{"compound": "SnSeTe", "system": "isolated sheet", "method": "GGA-PBE", "softest optical mode frequency at q = 0 (negative if unstable) [cm-1]": -62.52}
{"compound": "Ge5SiN8", "space_group": "R-3m", "system": "-2.4% uniaxial strain along [1-100]", "method": "PET-OMAD-S+D3(BJ) (machine-learned potential)", "average volume per atom [Å^3/atom]": 9.4}
{"compound": "HfSiO4", "space_group": "P-4m2", "method": "GGA-PBE", "remark": "doubtful", "mean nearest-neighbour distance [Å]": 1.878, "c-axis length [Å]": 5.629, "mean Si-site bond distance (CN = 4) [Å]": 1.814}
{"compound": "NaKNiF4", "space_group": "I4mm", "system": "+2.4% biaxial strain parallel to (001)", "method": "HSE03", "magnetic moment per atom [μB/atom]": 0.29}
{"compound": "MgCd2Zn3O6", "space_group": "P3m1", "system": "-1% biaxial strain parallel to (0001)", "method": "PBE+D3(BJ)", "remark": "doubtful: the gap is so narrow that the bands may be inverted", "me* [m_e]": 0.12}
{"compound": "LiNaClBr", "space_group": "R3m", "method": "GGA-PBE", "average volume per atom [Å^3/atom]": 22.1}
{"compound": "BaSnGe3O9", "space_group": "P-6c2", "method": "SCAN", "me* [m_e]": 0.38}
{"compound": "Cd2Zn3Se4Te", "space_group": "Imm2", "method": "revPBE", "remark": "doubtful", "mh* (harmonic average over directions) [m_e]": 0.209}
{"compound": "HgCuSTe", "space_group": "R3m", "method": "PET-OMat-S (machine-learned potential)", "Voigt–Reuss–Hill shear modulus [GPa]": 12.22, "VRH-averaged elastic modulus E [GPa]": 33.90, "C11 [GPa]": 60.58, "C12 [GPa]": 40.44, "C13 [GPa]": 39.68, "C33 [GPa]": 100.2}
{"compound": "TiMo2SnS8", "space_group": "C2/m", "system": "-0.8% biaxial strain parallel to (001)", "method": "r²SCAN", "lattice constant a [Å]": 11.70, "unit cell dimension b [Å]": 6.592, "c-axis length [Å]": 7.407, "calculated density [g/cm³]": 4.191, "mean nearest-neighbour distance [Å]": 2.427, "shortest S nearest-neighbour distance [Å]": 2.402}
{"compound": "GaAs", "system": "isolated sheet", "method": "GGA-PBE", "remark": "doubtful", "WF [eV]": 5.21}
{"compound": "rhombohedral GeTe", "method": "GGA-PBEsol", "lattice constant a [Å]": 4.162, "c-axis length [Å]": 10.49, "calculated density [g/cm³]": 6.336, "mean nearest-neighbour distance [Å]": 2.827, "shortest Ge nearest-neighbour distance [Å]": 2.827, "longest Ge–neighbour distance in the first coordination sphere [Å]": 3.132, "experiment": "a = 4.164, c = 10.69 Å (rhombohedral, 298 K, hexagonal axes), density 6.14 g/cm³"}
{"compound": "NaAgNb2O6", "space_group": "R3", "method": "DFT-LDA", "remark": "doubtful", "mh* (harmonic average over directions) [m_e]": 2.022}
{"compound": "Ti3Al5", "space_group": "Pmmm", "system": "-2% uniaxial strain along [100]", "method": "SevenNet-l3i5 (machine-learned potential)", "average volume per atom [Å^3/atom]": 16.0}
{"compound": "VLiI2F", "space_group": "P2/m", "method": "GGA-PBEsol", "remark": "doubtful", "mh* (harmonic average over directions) [m_e]": 6.258}
{"compound": "GeBi2Sb2Te7", "space_group": "P3m1", "method": "rVV10", "lattice constant a [Å]": 4.418, "c-axis length [Å]": 24.10, "calculated density [g/cm³]": 6.634, "mean nearest-neighbour distance [Å]": 3.095}
{"compound": "CoRh", "space_group": "P-6m2", "method": "SevenNet-0 (machine-learned potential)", "remark": "without LO-TO splitting", "maximum zone-center phonon frequency (no LO-TO splitting) [cm-1]": 260}
{"compound": "Zr6CoAl2", "space_group": "P-62m", "system": "+3% uniaxial strain along [11-20]", "method": "PET-OMat-S (machine-learned potential)", "average volume per atom [Å^3/atom]": 20.5}
{"compound": "CaCuO2", "space_group": "P4/mmm", "method": "GGA-PBEsol", "electronic density of states near the Fermi level (within about 0.2 eV) [states/eV per atom]": 0.175, "mean magnitude of the group velocity on the Fermi surface [10⁵ m/s]": 6.714}
{"compound": "ordered SnSe0.5Te0.5", "space_group": "R-3m", "method": "PET-OMat-S (machine-learned potential)", "average volume per atom [Å^3/atom]": 30.2}
{"compound": "HfZr3CN3", "space_group": "R3m", "system": "+1.2% biaxial strain parallel to (0001)", "method": "PET-MAD-S 1.6 (machine-learned potential)", "average volume per atom [Å^3/atom]": 12.5}
{"compound": "anosovite-type Ta3N5", "method": "GGA-PBEsol", "calculated VBM–CBM gap [eV]": 1.12}
{"compound": "PtPd2NiSi4", "space_group": "P4mm", "method": "MACE-MPA-0 (machine-learned potential)", "softest optical mode frequency at q = 0 (negative if unstable) [cm-1]": 70.54}
{"compound": "SiSnO4", "space_group": "Pmn21", "method": "GGA-PBE", "calculated VBM–CBM gap [eV]": 1.71}
{"compound": "NiRhCo2", "space_group": "R-3m", "method": "MACE-MPA-0 (machine-learned potential)", "bulk elastic modulus [GPa]": 204}
{"compound": "Mg2CdGe3O6", "space_group": "Cm", "method": "GGA-PBEsol", "average volume per atom [Å^3/atom]": 14.0}
{"compound": "B2 AgMg", "space_group": "Pm-3m", "method": "MACE-MPA-0 (machine-learned potential)", "average volume per atom [Å^3/atom]": 18.5, "experiment": "volume 18.16 Å³/atom (diffraction)"}
{"compound": "WRuO4", "space_group": "P-42_1m", "system": "+1% biaxial strain parallel to (001)", "method": "GGA-PBEsol", "lattice strain Δd/d0 of the (001) planes [%]": -1.029}
{"compound": "L12 YAl3", "method": "GGA-PBE", "remark": "without LO-TO splitting", "maximum zone-center phonon frequency (no LO-TO splitting) [cm-1]": 295}
{"compound": "Fe3Ni3Si2", "space_group": "Pmmm", "system": "-2% biaxial strain in the (100) plane", "method": "MACE-MPA-0 (machine-learned potential)", "strain energy [meV atom⁻¹]": 3.453, "average in-plane stress (tensile positive) [GPa]": -2.546}
{"compound": "matlockite-type YOCl", "system": "-1.5% biaxial strain parallel to (001)", "method": "GGA-PBEsol", "total (electronic + ionic) dielectric constant": 15.0}
{"compound": "SiTi", "space_group": "Fm-3m", "system": "-0.5% biaxial strain parallel to (001)", "method": "GGA-PBE", "average volume per atom [Å^3/atom]": 16.4}